Calculated properties

| formula | space group | case | method | remark | result | expt. |
|---|---|---|---|---|---|---|
| BeZn2S3 | P3m1 | - | PBEsol on HSE06 bands + spin-orbit coupling | - | isotropically averaged electron mobility μ<sub>e</sub> at 300 K 141.4 cm²/(V s); μ<sub>e</sub>,ab (300 K) 136.5 cm²/(V s); μ<sub>n</sub> (∥ c, T = 300 K) 151.4 cm²/(V s); p-type carrier mobility at 300 K (orientational average) 56.34 cm²/(V s); mobility of holes parallel to the basal plane at T = 300 K 70.53 cm²/(V s); hole mobility parallel to c at T = 300 K 27.96 cm²/(V s) | - |
| Ba2CN2F2 | P-3m1 | on the lattice of Sr2CN2F2 | HSE | - | calculated E<sub>gap</sub> 5.15 eV | - |
| Bi<sub>2</sub>ZrCu<sub>2</sub> | No. 164 | - | LAK | - | atomic volume 26.3 Å³/atom | - |
| Hg<sub>4</sub>Si<sub>3</sub>GeTe<sub>4</sub> | No. 156 | - | r²SCAN+rVV10 | - | calculated E<sub>gap</sub> 0.00 eV | - |
| Cu2AgAsTe4 | I-42m | - | DFT-LDA | - | calculated E<sub>gap</sub> 0.00 eV | - |
| SnHf<sub>3</sub> | No. 223 | - | SCAN+rVV10 | - | electronic density of states near the Fermi level (within about 0.2 eV) 1.146 states/eV per atom | - |
| InAl3P3Sb | Pmm2 | -3% biaxial strain in the (001) plane | GGA-PBEsol | - | frequency of the lowest Γ-point optical mode (negative values denote imaginary frequencies) 57.02 cm⁻¹ | - |
| ZrAl3-type Pd3In | I4/mmm | +2% biaxial strain in the (100) plane | optB86b-vdW | - | E<sub>strained</sub> − E<sub>unstrained</sub> 6.432 meV per atom; mean in-plane stress (negative in compression) 3.103 GPa | - |
| GaTa<sub>6</sub>Si | No. 200 | - | PET-OMat-S (machine-learned potential) | without LO-TO splitting | maximum zone-center phonon frequency (no LO-TO splitting) 233 cm⁻¹ | - |
| NbTa<sub>2</sub>HfC<sub>4</sub> | No. 123 | - | BLYP | doubtful: it includes the strain energy of another functional's geometry | ΔE<sub>f</sub> -0.76 eV atom⁻¹ | - |
| BaAs | No. 12 | - | HSE | doubtful: it includes the strain energy of another functional's geometry | ΔE<sub>f</sub> -1.18 eV atom⁻¹ | - |
| NbIrZn | P-6m2 | - | GAM | - | frequency of the lowest Γ-point optical mode (negative values denote imaginary frequencies) -27.01 cm⁻¹ | - |
| CuNi<sub>2</sub>Ru | No. 187 | - | PET-OMat-S (machine-learned potential) | - | bulk modulus B 193 GPa | - |
| AgMgP | No. 129 | - | GGA-PBEsol | - | bulk modulus B 88 GPa | - |
| ZnSe | P3m1 | +1% biaxial strain in the (0001) plane | vdW-DF-cx | - | atomic volume 23.7 Å³/atom | unstrained ZnSe (F-43m): volume = 22.76 Å³/atom (diffraction) |
| PdTe2 | P-3m1 | -2% uniaxial strain along [11-20] | SevenNet-l3i5 (machine-learned potential) | - | frequency of the lowest Γ-point optical mode (negative values denote imaginary frequencies) 71.15 cm⁻¹ | - |
| TlCdCsCl<sub>6</sub> | No. 149 | (0001) plane strained biaxially by -0.75% | HSE | - | calculated E<sub>g</sub>^dir 3.490 eV | - |
| Ta<sub>2</sub>HfSc<sub>3</sub>P<sub>6</sub> | No. 12 | same cell size and shape as Sc<sub>3</sub>HfZr<sub>2</sub>P<sub>6</sub> | r²SCAN | - | average nearest-neighbor distance 2.586 Å; mean distance between the tantalum site and the 6 closest atoms 2.597 Å | - |
| Cu<sub>3</sub>Hg<sub>2</sub>Ti | No. 164 | - | DFT-LDA | doubtful: it includes the strain energy of another functional's geometry | ΔE<sub>f</sub> 0.04 eV atom⁻¹ | - |
| Au3Zn | P4/mmm | - | PET-OMAD-S (machine-learned potential) | - | bulk modulus B 150 GPa | - |
| Zr2AlSb3 | P-4m2 | - | optB88-vdW | - | ΔE<sub>f</sub> -0.58 eV atom⁻¹ | - |
| SiGe<sub>4</sub>C | No. 119 | at 3 GPa | DFT-LDA | - | atomic volume 17.1 Å³/atom | - |
| CdSr<sub>2</sub>S<sub>3</sub> | No. 71 | - | GGA-PBEsol | - | ΔE<sub>f</sub> -1.61 eV atom⁻¹ | - |
| Pt2CuB | P-3m1 | - | r²SCAN | - | elastic stiffness constant C<sub>13</sub> 185.3 GPa; elastic stiffness constant C<sub>33</sub> 215.9 GPa; elastic stiffness constant C<sub>44</sub> 101.7 GPa; isotropically averaged Drude plasma energy 5.388 eV; Drude plasma frequency for light polarized in the basal plane 4.789 eV; intraband plasma frequency ω<sub>p</sub> (E ∥ c) 6.420 eV | - |